Simulation summary

Task: estimate the HSE06 result for CaGe (Cmcm).
Answer: cell volume per atom 24.9 Å³/atom

Task: estimate the SevenNet-l3i5 (machine-learned potential) result for TiCuAl4 (Cmmm).
Answer: cell volume per atom 18.0 Å³/atom

Task: estimate the r2SCAN result for cassiterite (SnO2) (biaxially strained by +3.6% in the (110) plane).
Answer: cell volume per atom 12.9 Å³/atom
In experiments on unstrained SnO2 (P42/mnm), the volume is 11.92 Å³/atom (diffraction).

Q: What does PET-OMAD-S (machine-learned potential) give for ZrAgGa2 (P4/mmm) (at 4.5 GPa)?
A: The cell volume per atom is 16.4 Å³/atom.